DFT results

Task: estimate the r²SCAN+D3(BJ) result for Cl substituting for S (site 1 of 3) in Ta4MoS3Se7 (Cm) (1 in 9).
Answer: lattice constant a 5.850 Å, lattice constant b 3.378 Å, lattice constant c 31.76 Å, mean distance from the doped site to its 3 nearest neighbours 2.573 Å and change in volume per atom 0.077 %

Task: estimate the HISS+SOC result for ordered PbSe0.5Te0.5 (I41/amd).
Answer: calculated smallest direct gap 0.172 eV
When PbSe0.5Te0.5 (alloy, Fm-3m) is measured, the band gap is 0.3 eV (300 K, optical gap).

Q: What does DFT-PBEsol give for a (001)-oriented film of NiAu (~14 Å thick, outermost Au replaced by Pd)?
A: The mean distance to the nearest neighbour is 2.486 Å, the height between the outermost atoms is 11.38 Å and the distance from a replaced site to the nearest atom of the rest of the film is 2.536 Å.

Task: estimate the DFT-PBEsol result for a neutral Ga vacancy in Sc3GaN4 (C2/m) (32-atom cell).
Answer: calculated widest gap near the Fermi level 0.724 eV and calculated gap between filled and empty levels 0.000 eV